First-principles data

Within PET-OMat-S (machine-learned potential), monoclinic ordered CdGeAs0.5PSb0.5 (No. 5) is found to have a volume per atom of 26 Å³ per atom.
RuAl (Cmme) was studied in r2SCAN+SOC, where its volume per atom equals 14 Å³ per atom. Experimentally, RuAl (Pm-3m) has a volume of 13.39 Å³/atom (diffraction).
trigonal strontium calcium fluoride (SrCa2F6) (No. 162) (+1.6% biaxial strain in the (0001) plane) was studied in WC, where its volume per atom equals 17 Å³ per atom.
trigonal tungsten molybdenum nitride (W5MoN6) (No. 156) was studied in PET-OMat-S (machine-learned potential), where its volume per atom equals 12 Å³ per atom.
Ag2ScF5 (Immm) (at 1.5 GPa) was studied in DFT (r2SCAN), where its volume per atom equals 14 Å³ per atom.
Sn3Ge2Se10 (P-3m1) was studied in DFT-LDA, where its volume per atom equals 24 Å³ per atom.
hexagonal platinum silicide (Pt2Si3) (No. 194) was studied in rev-vdW-DF2, where its volume per atom equals 16 Å³ per atom.
Within DFT (r2SCAN), orthorhombic Y6Zn3AlGa2 intermetallic (No. 71) is found to have a volume per atom of 23 Å³ per atom.
trigonal CaSn2 intermetallic (No. 164) (+4.5% uniaxial strain along [11-20]) was studied in DFT (r2SCAN), where its volume per atom equals 31 Å³ per atom.
Within optPBE-vdW, hexagonal YSeH (No. 194) is found to have a volume per atom of 17 Å³ per atom.
orthorhombic indium gallium magnesium oxide (InGaMgO4) (No. 74) was studied in r2SCAN+D4, where its volume per atom equals 11 Å³ per atom.
rhombohedral barium calcium germanide (Ba2Ca3Ge) (No. 166) was studied in DFT (PBEsol), where its volume per atom equals 38 Å³ per atom.